DFT results

Within Stillinger-Weber (force field), Zn$_{2}$CdTe$_{3}$ [No. 36] is found to have a bulk modulus of 49 GPa. BaTiS$_{3}$ [No. 99] was studied in SOGGA (remark: doubtful), where its bulk modulus equals 83 GPa. Experimentally, BaTiS3 (P63/mmc) has a bulk modulus of 55.4 GPa (powder, synchrotron XRD in a diamond anvil cell). ordered Sn$_{0.25}$Ge$_{0.75}$Te [No. 47] was studied in PET-OMAD-S (machine-learned potential), where its bulk modulus equals 47 GPa. As measured, Sn0.25Ge0.75Te (alloy, R3m) has a bulk modulus of 34 GPa (resonant ultrasound spectroscopy at room temperature). Within DFT-PBEsol, KInSe2 [R-3m] is found to have a bulk modulus of 40 GPa. Pd$_{2}$TeSe$_{6}$ [No. 162] was studied in DFT (r2SCAN), where its bulk modulus equals 51 GPa. Y4ZrN5 [I4/m] was studied in PET-OMAD-S (machine-learned potential), where its bulk modulus equals 193 GPa. Fe$_{5}$Co$_{2}$Ni [No. 160] was studied in DFT-PBEsol, where its bulk modulus equals 213 GPa. Ag3GaTe4 [I-42m] was studied in DFT-PBEsol, where its bulk modulus equals 51 GPa. Nb$_{7}$Rh$_{6}$ [No. 166] was studied in SevenNet-0 (machine-learned potential), where its bulk modulus equals 201 GPa. Within DFT-PBEsol, VPd$_{5}$Si [No. 123] is found to have a bulk modulus of 199 GPa. Within hybrid DFT (HSE06), YRh2GaSi [P4/nmm] is found to have a bulk modulus of 157 GPa. Within hybrid DFT (HSE06), PtIn$_{4}$ [No. 229] is found to have a bulk modulus of 66 GPa.